Computed values

BaCaZr2O6 (Amm2) | SevenNet-l3i5 (machine-learned potential) | E_f -3.17 eV per atom
MnFe8Ni3 (Pmmm), at 10 GPa | PBEsol | net magnetic moment μ 2.00 μB/atom
In2MoWN6 (R3) | LDA | hole effective mass (harmonic mean over directions) 0.912 m_0
Ir-Pt compound Ir5Pt (P4/mmm) | RPA@r2SCAN | E_f 0.00 eV per atom
copper nickel oxide CuNiO2 (I4_122), under biaxial strain of +1% in the (100) plane | r²SCAN | volume 10.2 Å^3/atom
CmSe2 (Fm-3m) | HSE06 | calculated VBM–CBM gap 0.00 eV
scandium gallium aluminum nitride ScGaAl2N4 (Cm) | SevenNet-l3i5 (machine-learned potential) | E_f -1.21 eV per atom
SiBr4 (I-43m), at 2 GPa | PET-MAD-S 1.6+D3(BJ) (machine-learned potential) | volume 32.0 Å^3/atom [measured: SiBr4 (P21/c) at ambient pressure: volume = 33.91 Å³/atom (147 K, diffraction)]
Pt5Ag3 (Amm2), +0.5% biaxial strain in the (001) plane | r²SCAN | density of electronic states g(E) within roughly 0.2 eV on either side of the Fermi level 0.762 states/eV per atom | energy relative to the unstrained structure 0.754 meV atom⁻¹ | average in-plane normal stress (+ tensile, − compressive) 1.492 GPa
Rh-Pt compound Rh5Pt (P4/mmm) | r²SCAN (remark: doubtful: it includes the strain energy of another functional's geometry) | E_f 0.00 eV per atom
ScBi2Te4 (R-3m) | HSE06 | density of electronic states g(E) within roughly 0.2 eV on either side of the Fermi level 0.520 states/eV per atom
Nb-Mn compound Nb5Mn (P4/mmm) | PET-OMat-S (machine-learned potential) | lowest optical phonon frequency at Γ (imaginary shown as negative) 54.61 cm-1
hafnium bismuth nitride Hf2BiN (R3m) | PET-OMAD-S (machine-learned potential) | lowest optical phonon frequency at Γ (imaginary shown as negative) 72.58 cm-1
FeCo3Pt (P21/m) | PET-OMat-S (machine-learned potential) | volume 12.1 Å^3/atom
Li3Ge (Fm-3m) | MACE-MPA-0 (machine-learned potential) | bulk modulus K 28 GPa
Cd2Cu4Ge2SeSTe6 (Cm) | HSE06 | calculated VBM–CBM gap 0.83 eV